Formula  Symmetry  Case  Method  Remark  Result  experimental value
Cr2N  P-31m  on the lattice of Ta2N  PBE  -  near-Fermi-level density of states (DOS, window half-width ≈ 0.2 eV) 1.395 states/eV per atom; spin polarisation near the Fermi level 27.64 %; highest spin moment of any atom 0.754 μ_B  -
YBaCuRuO5  P4mm  -  LDA+U  -  near-Fermi-level density of states (DOS, window half-width ≈ 0.2 eV) 0.430 states/eV per atom; highest spin moment of any atom 0.000 μ_B  -
Sr2Cu3O5  Immm  -  PBE+D3  -  near-Fermi-level density of states (DOS, window half-width ≈ 0.2 eV) 0.392 states/eV per atom  -
ScTaNb2Mn2  Imm2  under 10 GPa pressure  PBE  -  near-Fermi-level density of states (DOS, window half-width ≈ 0.2 eV) 0.696 states/eV per atom  -
TaWN2  P-3m1  -  LDA  -  near-Fermi-level density of states (DOS, window half-width ≈ 0.2 eV) 0.405 states/eV per atom; Fermi velocity averaged over the Fermi surface 6.079 10⁵ m/s  -
InGaNAs  R3m  -1% uniaxial strain along [0001]  r²SCAN  -  near-Fermi-level density of states (DOS, window half-width ≈ 0.2 eV) 0.077 states/eV per atom  -
C11b WSi2  -  -0.75% (100) biaxial strain  LDA+SOC  -  near-Fermi-level density of states (DOS, window half-width ≈ 0.2 eV) 0.090 states/eV per atom  -
Ag2CuSn  Pm  +2.4% (001) biaxial strain  r²SCAN  -  near-Fermi-level density of states (DOS, window half-width ≈ 0.2 eV) 0.274 states/eV per atom; average in-plane stress (tensile positive) 2.012 GPa  -
Pb2CrReO6  Fm-3m  -  PBEsol  doubtful  near-Fermi-level density of states (DOS, window half-width ≈ 0.2 eV) 0.232 states/eV per atom; spin polarisation near the Fermi level -97.93 %; highest spin moment of any atom 2.295 μ_B  -
RuWO5  I4mm  shear strain of +1.5% between the [100] and [001] directions  PBEsol  -  near-Fermi-level density of states (DOS, window half-width ≈ 0.2 eV) 0.588 states/eV per atom; spin polarisation near the Fermi level -8.76 %; highest spin moment of any atom 0.405 μ_B; strain energy 0.153 meV atom⁻¹; tangential stress 0.191 GPa  -
Mn2GaAl2Pb  P4mm  -  PW91  -  near-Fermi-level density of states (DOS, window half-width ≈ 0.2 eV) 0.456 states/eV per atom; spin polarisation near the Fermi level -16.05 %; highest spin moment of any atom 2.488 μ_B  -
Pt2GeSi  Pmn21  -  PBE  -  near-Fermi-level density of states (DOS, window half-width ≈ 0.2 eV) 0.250 states/eV per atom  -
AuCuSi4Sn4  C2  -  PBE  -  near-Fermi-level density of states (DOS, window half-width ≈ 0.2 eV) 0.315 states/eV per atom  -
B2 RhAl  Pm-3m  -  r²SCAN  -  near-Fermi-level density of states (DOS, window half-width ≈ 0.2 eV) 0.242 states/eV per atom; Fermi velocity averaged over the Fermi surface 6.126 10⁵ m/s; temperature of fusion (T_fus) 2671 K  melting point = 2333 K (phase-diagram study by thermal analysis)
AgSbSe2  P4/mmm  -  LDA  -  near-Fermi-level density of states (DOS, window half-width ≈ 0.2 eV) 0.296 states/eV per atom  -
Sr2BiFeO6  Fm-3m  -  PBEsol  not the ground state  near-Fermi-level density of states (DOS, window half-width ≈ 0.2 eV) 0.271 states/eV per atom; spin polarisation near the Fermi level -89.67 %; highest spin moment of any atom 2.301 μ_B  -
delta-NbH2  -  -  WC  -  near-Fermi-level density of states (DOS, window half-width ≈ 0.2 eV) 0.337 states/eV per atom; Fermi velocity averaged over the Fermi surface 5.339 10⁵ m/s  -
GeHfCSn  P3m1  -  PBE  -  near-Fermi-level density of states (DOS, window half-width ≈ 0.2 eV) 0.489 states/eV per atom; Fermi velocity averaged over the Fermi surface 3.654 10⁵ m/s  -
TiN  Fm-3m  on the lattice of HfN  PBE  -  near-Fermi-level density of states (DOS, window half-width ≈ 0.2 eV) 0.572 states/eV per atom; Fermi velocity averaged over the Fermi surface 5.575 10⁵ m/s; VRH shear modulus G 95.16 GPa; isotropic Young's modulus in the Voigt–Reuss–Hill (VRH) scheme 219.9 GPa; single-crystal elastic constant C11 188.2 GPa; single-crystal elastic constant C12 65.51 GPa  unstrained TiN (NaCl type, Fm-3m): Young's modulus = 390 GPa; unstrained TiN (cubic, Fm-3m): shear modulus = 192 GPa
MnCoAs4  P2/m  +2% (001) biaxial strain  PBEsol  -  near-Fermi-level density of states (DOS, window half-width ≈ 0.2 eV) 0.492 states/eV per atom; spin polarisation near the Fermi level -63.00 %; highest spin moment of any atom 0.699 μ_B; strain energy 12.55 meV atom⁻¹; average in-plane stress (tensile positive) 6.345 GPa  -
CoNiGeSi  Pmc2_1  shear strain of +3.6% between the [001] and [100] directions  PBE  -  near-Fermi-level density of states (DOS, window half-width ≈ 0.2 eV) 0.375 states/eV per atom; strain energy 6.631 meV atom⁻¹; tangential stress 4.579 GPa  -
SrSnNbTiO6  F-43m  under 5 GPa pressure  PBE  -  near-Fermi-level density of states (DOS, window half-width ≈ 0.2 eV) 0.257 states/eV per atom  -
FeB-type TiSi  Pnma  +2% uniaxial strain along [001]  PBEsol  -  near-Fermi-level density of states (DOS, window half-width ≈ 0.2 eV) 0.321 states/eV per atom; strain energy 5.022 meV atom⁻¹; stress along the uniaxial loading direction (positive for tension) 5.532 GPa  -
IrCoAl2  P4/mmm  -  vdW-DF-C09  -  near-Fermi-level density of states (DOS, window half-width ≈ 0.2 eV) 0.327 states/eV per atom; Fermi velocity averaged over the Fermi surface 3.836 10⁵ m/s; spin polarisation near the Fermi level 11.89 %; highest spin moment of any atom 0.206 μ_B  -